{"compound": "SrFe2PbO6", "space_group": "#123", "system": "at 8 GPa", "method": "r²SCAN", "net moment [μB/atom]": 0.73}
{"compound": "AuGaSeTe", "space_group": "#24", "method": "PET-OMat-S (machine-learned potential)", "energy of formation [eV/atom]": -0.27}
{"compound": "Fe2RhCo", "space_group": "Cmmm", "system": "+0.5% biaxial strain in the (100) plane", "method": "PBEsol", "computed band gap [eV]": 0.00}
{"compound": "BiSb3Se3Te3", "system": "sheet", "method": "PBEsol", "lattice constant a [Å]": 4.137, "lattice constant b [Å]": 7.168, "mean distance to the nearest neighbour [Å]": 2.852, "height between the outermost atoms [Å]": 7.344}
{"compound": "Ag2CoSnO4", "space_group": "#12", "system": "no spin", "method": "r²SCAN", "computed band gap [eV]": 0.00}
{"compound": "BiSbSe3", "system": "nanosheet, +1.2% biaxial strain in its plane", "method": "PBEsol", "computed band gap [eV]": 0.49}
{"compound": "Ca2ScNbO6", "space_group": "#25", "method": "MACE-MPA-0 (machine-learned potential)", "shear modulus (Hill average) [GPa]": 35.37, "Young's modulus (Hill average) [GPa]": 92.97, "Poisson's ratio (Hill average)": 0.314, "longitudinal speed of sound in a polycrystal [km/s]": 5.904, "transverse speed of sound in a polycrystal [km/s]": 3.074, "elastic Debye temperature [K]": 425.6}
{"compound": "Cu4BiAs3S4", "space_group": "#6", "method": "PBEsol", "lattice constant a [Å]": 5.413, "lattice constant b [Å]": 3.860, "lattice constant c [Å]": 11.49, "density [g/cm³]": 5.646, "mean distance to the nearest neighbour [Å]": 2.290, "β of the conventional cell [°]": 90.01}
{"compound": "PbTiO3", "space_group": "R3m", "observed": "PbTiO3 (P4mm): volume 12.68 Å³/atom (298 K, diffraction)", "method": "PET-OMAD-S (machine-learned potential)", "volume [Å³/atom]": 12.3}
{"compound": "TiCu", "space_group": "#123", "observed": "volume 14.08 Å³/atom (diffraction)", "method": "PBE", "volume [Å³/atom]": 14.7}
{"compound": "Ga3N2As", "space_group": "#44", "method": "PBE+D4", "volume [Å³/atom]": 14.6}
{"compound": "Co3PtNi3", "space_group": "#160", "system": "+2% uniaxial strain along [0001]", "method": "PBEsol", "lattice constant a [Å]": 2.531, "lattice constant c [Å]": 43.30, "density [g/cm³]": 11.37, "mean distance to the nearest neighbour [Å]": 2.475, "shortest distance from Ni to its first shell of neighbours [Å]": 2.457, "longest distance from Ni to its first shell of neighbours [Å]": 2.680}
{"compound": "YHgV3O8", "space_group": "Cmc21", "method": "PBE+U", "net moment [μB/atom]": 0.00}
{"compound": "bcc Cs", "observed": "volume 110.45 Å³/atom (5 K, diffraction)", "method": "PBE", "volume [Å³/atom]": 117.0}
{"compound": "Zn5HgSe6", "space_group": "#156", "method": "AM05", "computed band gap [eV]": 0.40}
{"compound": "K2CaNI", "space_group": "#123", "method": "LAK", "energy of formation [eV/atom]": -0.68}